Computed values

With r²SCAN, we obtain for the (110) surface plane of lithium nitride hydride in #88 (slab thickness = 6.8 Å) an ionization energy of 3.42 eV.

With optB88-vdW, we obtain for the (0001) surface plane of α-quartz silicon(IV) oxide in #152 (slab thickness = 11.0 Å) an ionization energy of 8.62 eV. In the lab, SiO2 (amorphous) shows an ionisation energy of 9.4 eV.

Calculations on a 2D form of ordered In0.5Ga0.5Se in #8 (1-layer) with LDA (remark: doubtful) yield an ionization energy of 6.07 eV.

With HSE06, we obtain for the point defect Va_{S}^{0} in a sheet of zirconium disulphide (supercell size: 36 atoms) (remark: doubtful: the k-mesh, or the interpolation on it, may be too coarse) an ionization energy of 5.10 eV.

Calculations on the (100) surface plane of lithium metagermanate in #36 (slab thickness = 9.7 Å) with r²SCAN yield an ionization energy of 6.46 eV.

Calculations on the (11-20) surface plane of AlBN2 in #156 (slab thickness = 5.7 Å) with r²SCAN yield an ionization energy of 5.41 eV.

Calculations on the (11-20) surface plane of alpha-germanium(II) telluride in #160 (slab thickness = 12.5 Å) with PBEsol yield an ionization energy of 4.68 eV.

Calculations on the (0001) surface plane of α-quartz germanium(IV) oxide (slab thickness = 9.6 Å) with HSE06@PBE yield an ionization energy of 9.64 eV.

Calculations on the (010) surface plane of Sc4AlInN6 in #12 (slab thickness = 14.1 Å) with PBEsol yield an ionization energy of 3.46 eV.

Calculations on a sheet of PtSe2 with PBEsol yield an ionization energy of 5.73 eV.

With LDA, we obtain for a 2D form of hexagonal gallium monotelluride (number of layers: 4) an ionization energy of 4.76 eV. As measured, GaTe (C2/m) has an ionisation energy of 4.95 eV.

With PBE, we obtain for the (10-10) surface plane of AlGa5N6 in #157 (slab thickness = 4.8 Å) an ionization energy of 5.54 eV.

With HSE06, we obtain for the (11-20) surface plane of CuPt-ordered InAs0.5Sb0.5 in #160 (slab thickness = 9.1 Å) an ionization energy of 5.09 eV.

With PBEsol, we obtain for the (11-20) surface plane of WZ aluminium arsenide (slab thickness = 12.1 Å) an ionization energy of 5.43 eV. In experiments on AlAs (F-43m), the ionisation energy is 6 eV.

Calculations on the (11-20) surface plane of ordered Mg0.2Cd0.2Zn0.6S in #160 (slab thickness = 7.7 Å) with WC yield an ionization energy of 6.19 eV.

With PBEsol, we obtain for the (110) surface plane of gallium monophosphide (slab thickness = 3.8 Å) an ionization energy of 5.57 eV. In the lab, the (110) surface of GaP (F-43m) shows an ionisation energy of 6.01 eV ((110) face).

With LDA, we obtain for the (110) surface plane of zinc telluride (slab thickness = 6.6 Å) an ionization energy of 5.31 eV. Experiment gives it an ionisation energy of 5.76 eV ((110) face).

With PBE, we obtain for the (001) surface plane of tetragonal lithium indate (slab thickness = 7.1 Å) an ionization energy of 5.30 eV.

With rSCAN, we obtain for a sheet of BiSbTe3 an ionization energy of 5.44 eV.

With revPBE+D3(BJ), we obtain for the (10-10) surface plane of indium mononitride (slab thickness = 9.3 Å) an ionization energy of 4.93 eV.

Calculations on the (11-20) surface plane of ordered In0.2Al0.8P in #160 (slab thickness = 7.8 Å) with PBEsol yield an ionization energy of 5.66 eV.

With PBE, we obtain for the (111) surface plane of cuprite red copper oxide (slab thickness = 9.8 Å) an ionization energy of 4.76 eV. When it is measured, the ionisation energy is 5.62 eV (cuprite, simple cubic, (111) face, 300 K, photoemission with 6 eV laser light).

With PBEsol, we obtain for a 2D form of zirconium chloronitride an ionization energy of 6.63 eV.

With PBE+D3(BJ), we obtain for a sheet of Ga2TeSe in R3m (3 layers) (remark: doubtful) an ionization energy of 4.45 eV.